DFT results

We ran r²SCAN on rhombohedral cadmium sulfide (#160) (+0.75% isotropic strain within the (0001) plane) (remark: without LO-TO splitting) and found that its highest optical phonon frequency at Γ is 292 cm-1. Experiment gives CdS (F-43m) a highest zone-centre phonon of 246 cm⁻¹ (film, 4.1 nm, 100 K, in situ resonant Raman).